crystal & space group & case & observed & method & remark & net magnetization [Bohr magnetons per atom] \\
\hline
FePt & Pm-3m, No. 221 & at the lattice parameters of NiFe & unstrained FePt (P4/mmm): saturation moment per atom 1.7 μB (magnetization) & PBE & - & 1.49 \\
Al$_{7}$Bi$_{4}$CoO$_{18}$ & P2, No. 3 & - & - & r2SCAN & - & 0.00 \\
AlGa$_{2}$GdO$_{6}$ & R3, No. 146 & - & - & PBEsol & - & 0.70 \\
Cr$_{2}$Mg$_{4}$O$_{7}$ & Cmce, No. 64 & - & - & r2SCAN & - & 0.00 \\
Gd$_{2}$O$_{2}$S & P-3m1, No. 164 & at the lattice parameters of Lu$_{2}$O$_{2}$S & - & PBEsol & - & 2.80 \\
FeLa$_{2}$O$_{6}$Sc & R-3, No. 148 & +3% uniaxial strain parallel to [0001] & - & WC & - & 0.50 \\
HNi$_{2}$ & R-3m, No. 166 & ε = +1% along [0001], all other strain components zero & - & PBE & - & 0.14 \\
Co2OTe & P21/m & - & - & LAK & - & 0.00 \\
Cs$_{2}$Fe$_{3}$K$_{2}$O$_{6}$ & C2/m, No. 12 & - & - & PBE+U & - & 0.00 \\
LiVNCl & P-6m2 & - & - & PBE+D3(BJ) & - & 0.10 \\
Cs$_{2}$MnTe$_{2}$ & Ibam, No. 72 & - & - & LDA & - & 1.00 \\
AuCr2GaO4 & C2/m & +2% biaxial strain in the (001) plane, other dimensions held & - & PBEsol & not the ground state & 0.70 \\
FeH$_{4}$Ni & Cmmm, No. 65 & - & - & PBEsol & - & 0.39 \\
weberite-type F$_{7}$FeMgNa$_{2}$ & - & - & - & PBE+U & - & 0.46 \\
D022 GaMn$_{3}$ & - & - & saturation moment per atom 0.1 μB (D0_22) & revTPSS & - & 0.42 \\
CoCu$_{2}$ & P-3m1, No. 164 & at the lattice parameters of PtCu$_{2}$ & - & LDA (VWN) & - & 0.56 \\
Rb2Fe3ZrF12 & C2/m & - & - & r2SCAN & - & 0.22 \\
Heusler VMn2Al & Fm-3m & - & saturation moment per atom 0.5 μB (L2_1 Heusler) & r2SCAN & doubtful & 1.04 \\
Fe$_{2}$Pt & R32, No. 155 & at the lattice parameters of Ru$_{2}$Pt & - & optB86b-vdW & - & 1.93 \\
Gd3BWO9 & P63 & - & - & PBE+U & - & 1.50 \\
IrLi$_{3}$Mn$_{2}$O$_{6}$ & C2/m, No. 12 & - & - & PBE+U & - & 0.67 \\
C$_{4}$ErHf & Pmmm, No. 47 & (010)-plane biaxial strain: +0.5% & - & PBEsol & - & 0.40 \\
Cl$_{6}$CrMn & R3, No. 146 & - & - & LDA & - & 0.13 \\
B20 MnSi & P213 & - & saturation moment per atom 0.2 μB (B20, spontaneous moment per Mn; helimagnetic in zero field) & LDA & - & 0.50 \\
shandite-type Co$_{3}$S$_{2}$Sn$_{2}$ & - & ferromagnetically ordered & Co3S2Sn2 (shandite, R-3m): saturation moment per atom 0.1329 μB (magnetometry) & vdW-DF-cx & doubtful: the smearing may have much effect on the result & 0.09 \\
A-Nd$_{2}$O$_{3}$ & - & (0001)-plane biaxial strain: +1.5% & - & PBE & - & 1.20 \\
Cu2NiSe3 & P-6m2 & - & - & PBE & - & 0.10 \\
HfS$_{8}$Ti$_{2}$V & Pmmm, No. 47 & (100)-plane biaxial strain: +2% & - & r2SCAN & - & 0.08 \\
Fe$_{3}$Pd & P-6m2, No. 187 & - & - & r2SCAN & - & 2.18 \\
Ca$_{2}$O$_{4}$Ru & Cmce, No. 64 & -0.75% uniaxial strain parallel to [010] & - & PBEsol & - & 0.16 \\
Cl$_{2}$CoH$_{4}$O$_{2}$ & Immm, No. 71 & - & Cl2CoH4O2 (C2/m): saturation moment per atom 0.3333 μB (in a saturating field, 4 K, magnetization) & AM05 & - & 0.33 \\
Al$_{4}$Ce & I4/mmm, No. 139 & - & - & rev-vdW-DF2+U & - & 0.14 \\